| crystal | space group | system | experimental value | functional | remark | refractive index | birefringence |
|---|---|---|---|---|---|---|---|
| B1 barium monoselenide | - | lattice parameters and atomic positions from r2SCAN+rVV10 | refractive index = 2.268 (B1, at 589 nm) | r²SCAN with spin-orbit coupling, by independent particles and with the shift to HSE06's gap, at 589 nm | - | 2.31 | 0.000 |
| Ge (germanium) | - | - | refractive index = 4 (diamond, 300 K) | r²SCAN | of the electrons alone, at long wavelengths | 4.18 | 0.000 |
| KDP-type monoammonium arsenate | - | - | refractive index = 1.5766 (at 589 nm, in the basal plane, 298 K) | HSE06 | of the electrons alone, at long wavelengths | 1.53 | 0.0774 |
| o-terbium manganite | - | - | - | revPBE | of the electrons alone, at long wavelengths | 2.69 | 0.192 |
| magnesite (MgCO3) | R-3c | - | refractive index = 1.65 (magnesite, orientation-averaged, visible, relative to air), size of the birefringence = 0.191 (magnesite, at 589 nm, uniaxial negative) | LDA | of the electrons alone, at long wavelengths | 1.69 | 0.191 |
| Eu₂W₃O₁₂ (europium(III) tungstate) | C2/c | r²SCAN-relaxed geometry | - | r²SCAN with independent particles and HSE06's gap, at 589 nm | - | 2.03 | 0.0772 |
| BiCu₃O₂(SeO₃)₂Cl francisite | - | lattice parameters and atomic positions from r2SCAN+rVV10 | - | PBEsol | on the structure from r²SCAN+rVV10, of the electrons alone, at long wavelengths | 2.54 | 0.370 |
| zinc-blende copper monochloride | - | - | refractive index = 1.91 (at 3390 nm) | HSE06+D3 | of the electrons alone, at long wavelengths | 1.95 | 0.000 |
| rutile TiO2 | P42/mnm | on the r2SCAN+D4 structure | refractive index = 2.9 (rutile, larger of the two principal indices), size of the birefringence = 0.287 (rutile, mean value) | r²SCAN | of the electrons alone, at long wavelengths | 2.64 | 0.223 |
| 1T-ZrS2 | P-3m1 | - | refractive index = 1.74 (at 589 nm, least principal value) | HSEsol | of the electrons alone, at long wavelengths | 2.71 | 0.822 |
| barium samarium zinc oxide BaSm₂ZnO₅ | Pnma | - | - | revPBE+D3 | of the electrons alone, at long wavelengths | 2.15 | 0.0346 |
| tausonite (strontium titanium oxide) | - | - | refractive index = 2.409 (cubic, at 589 nm, synthetic); SrTiO3 (phase not stated): size of the birefringence = 0.001 (single crystal, 99% 18O-substituted, ferroelectric, approximate low-temperature maximum, zero field, rotating analyzer) | HSE06+D3 | of the electrons alone, at long wavelengths | 2.25 | 0.000 |
| c-boron nitride | - | r²SCAN-relaxed geometry | refractive index = 2.12 (cubic); BN (hexagonal layered (hBN), P63/mmc): size of the birefringence = 0.9 (single crystal, at 250 nm, optically negative, imaging spectroscopic ellipsometry) | r²SCAN with independent particles and G0W0's gap, at 589 nm | - | 2.01 | 0.000 |
| tetragonal potassium azide | - | r²SCAN-relaxed geometry | size of the birefringence = 0.14 (at 589 nm, approximate value) | PBEsol | on the structure from r²SCAN, of the electrons alone, at long wavelengths | 1.61 | 0.235 |
| pyrite FeS2 | Pa-3 | on the r2SCAN structure | refractive index = 3.07 | HSE06 | on the structure from r²SCAN, of the electrons alone, at long wavelengths | 3.16 | 0.000 |
| Ca₄GdO(BO₃)₃ (gadolinium calcium oxoborate) | Cm | - | size of the birefringence = 0.033 (single crystal, at 1064 nm) | HSEsol | of the electrons alone, at long wavelengths | 1.72 | 0.0345 |